Computed values

When Mo<sub>7</sub>W (P2/m, No. 10) (under biaxial strain of -0.8% in the (100) plane) is calculated with PBE, the distance from molybdenum to the furthest atom in its first coordination sphere is 2.764 Å and the strain perpendicular to the (100) plane is 0.820 %.

When Ni<sub>3</sub>Co<sub>3</sub>FeMn (R-3m, No. 166) is calculated with MEAM (force field), the softest optical mode frequency at q = 0 (negative if unstable) is 134.0 cm⁻¹.

We ran PBE on GaAl2As3 (I-4m2) (-1% biaxial strain in the (001) plane) (remark: doubtful) and found that its ε(0) is 13.0.

We ran PBE on GeBiInTe<sub>4</sub> (I-4m2, No. 119) and found that its V/N is 33.1 Å3/atom.

When Pb<sub>10</sub>S<sub>9</sub>Se (C2/m, No. 12) (+1.5% uniaxial strain parallel to [001]) is calculated with PBEsol, the E(ε) − E(0) is 1.112 meV per atom and the uniaxial stress (tension positive) is 0.947 GPa.

When MnSi (P213) is measured, the ordered moment is 0.4 μB (cubic B20, for Mn, 0 K). We ran PW91 on B20 MnSi (P213) and found that its density of electronic states g(E) within roughly 0.2 eV on either side of the Fermi level is 0.628 states/eV per atom, its spin polarisation in the vicinity of the Fermi level is -44.09 % and its highest spin moment of any atom is 0.972 Bohr magnetons.

When Zr<sub>3</sub>Hf<sub>2</sub>C<sub>5</sub> (R-3m, No. 166) is calculated with PBEsol, the formation energy from the elements is -0.97 eV per atom.

We ran PBE on scandium tantalate (I-4m2, No. 119) (at the lattice parameters of YTaO<sub>4</sub>) and found that its softest optical mode frequency at q = 0 (negative if unstable) is -69.73 cm⁻¹, its average electronic part of the relative permittivity is 4.819, its n<sub>avg</sub> (long-wavelength limit, mean over directions) is 2.195 and its optical anisotropy Δn (n<sub>e</sub> − n<sub>o</sub>) is -0.085.

When an ultrathin sheet of SnGeSe<sub>2</sub> (in-plane ε<sub>xx</sub> = ε<sub>yy</sub> = +1.2%) is calculated with rev-vdW-DF2, the ionisation energy is 5.12 eV.

We ran r2SCAN on lithium orthotantalate (Pmn2<sub>1</sub>, No. 31) and found that its ε(0) is 6.1.

We ran LDA on AlB<sub>7</sub>N<sub>8</sub> (Amm2, No. 38) and found that its theoretical bandgap is 2.10 eV.

When copper(II) bromide (C2/m, No. 12) (under biaxial strain of +1.6% in the (001) plane) is calculated with PBE+D3(BJ), the density of electronic states g(E) within roughly 0.2 eV on either side of the Fermi level is 0.662 states/eV per atom, the average Fermi velocity is 3.540 10⁵ m/s, the E(ε) − E(0) is 2.074 meV per atom and the average in-plane stress (tensile positive) is 0.844 GPa.

When TaBiBa<sub>2</sub>O<sub>6</sub> (P4/mmm, No. 123) is calculated with PBEsol, the density of electronic states g(E) within roughly 0.2 eV on either side of the Fermi level is 0.085 states/eV per atom.

We ran HSEsol on an ultrathin sheet of HfWTe<sub>4</sub> and found that its theoretical bandgap is 0.00 eV.

We ran PBE on an ultrathin sheet of SnZrSe<sub>4</sub> and found that its mean distance to the closest neighbouring atom is 2.710 Å, its vertical height h between the lowest and highest atoms is 3.197 Å, its a is 3.791 Å, its b is 6.756 Å and its average distance from the Se site to its 3 nearest neighbors is 2.733 Å.

We ran PBE on AuLiO (Fddd, No. 70) and found that its formation energy from the elements is -0.92 eV per atom.

When Sr2NiWO6 (I4/m) is measured, the ordered moment is 1.9 μB (for Ni, give or take 0.2, at 1.5 K, by neutron diffraction, on a powder). We ran PBEsol on strontium nickel tungstate (Fm-3m, No. 225) (at the lattice parameters of Ba<sub>2</sub>NiWO<sub>6</sub>) and found that its highest spin moment of any atom is 1.588 Bohr magnetons.

When rhombohedral LaFeO3 (R-3c) (at 6 GPa) is calculated with HSE06 (remark: doubtful: the step to a band edge, which was taken from another method's bands, may not hold here), the theoretical direct gap E<sub>g</sub>,dir is 3.412 eV.

Measurements on Os2Si3 (Pbcn) find a band gap of 2.3 eV (direct, approximate). We ran PBEsol on osmium sesquisilicide (P-4c2, No. 116) and found that its theoretical bandgap is 0.69 eV.

When Mo<sub>3</sub>WS<sub>8</sub> (P-6m2, No. 187) is calculated with PBE (remark: doubtful: it includes the strain energy of another functional's geometry), the formation energy from the elements is -0.87 eV per atom.

We ran PBE on NaLiSe (F-43m) (-1.5% biaxial strain in the (001) plane) and found that its softest optical mode frequency at q = 0 (negative if unstable) is 193.3 cm⁻¹ and its average electronic part of the relative permittivity is 4.069.

When KLaRu2O6 (Amm2) (+4.5% biaxial strain in the (001) plane) is calculated with MACE-MPA-0+D3(BJ) (machine-learned potential), the V/N is 12.9 Å3/atom.

When Ge2SbGaS5 (P3m1) is calculated with rev-vdW-DF2, the theoretical bandgap is 0.24 eV.

When InBi (F-43m) (-0.8% biaxial strain in the (110) plane) is calculated with PET-OMat-S (machine-learned potential), the E(ε) − E(0) is 0.622 meV per atom and the average in-plane stress (tensile positive) is -0.347 GPa.

When MgSc<sub>2</sub>O<sub>4</sub> (R3m, No. 160) (10 GPa) is calculated with SevenNet-l3i5 (machine-learned potential), the V/N is 11.7 Å3/atom.

We ran LDA on Cs<sub>2</sub>ClBr (P4mm, No. 99) and found that its hole eff. mass (directional harmonic avg.) is 1.374 m_0.

When AgMo (Cmmm, No. 65) is calculated with PBEsol, the distance from silver to the furthest atom in its first coordination sphere is 2.937 Å.

We ran PBE on AgTe3 (Im-3m) (-0.75% uniaxial strain along [111]) and found that its E(ε) − E(0) is 0.181 meV per atom and its uniaxial stress (tension positive) is -0.268 GPa.

When an ultrathin sheet of gallium telluride (at the lattice parameters of GaSe) is calculated with r2SCAN, the E<sub>vac</sub> − E<sub>CBM</sub> is 3.47 eV.

We ran PBE+D3(BJ) on W<sub>4</sub>S<sub>7</sub>Se (P3m1, No. 156) (0.5 GPa) and found that its change in cell volume is -0.916 %.

When an ultrathin sheet of MoSTe (in-plane ε<sub>xx</sub> = ε<sub>yy</sub> = +1.5%) is calculated with LDA, the softest optical mode frequency at q = 0 (negative if unstable) is 162.9 cm⁻¹.

In the lab, YNbO4 (monoclinic fergusonite, C2/c) shows a band gap of 4.56 eV (powder, 300 K, diffuse reflectance). We ran RPBE on yttrium niobate (P2<sub>1</sub>, No. 4) and found that its theoretical bandgap is 2.89 eV.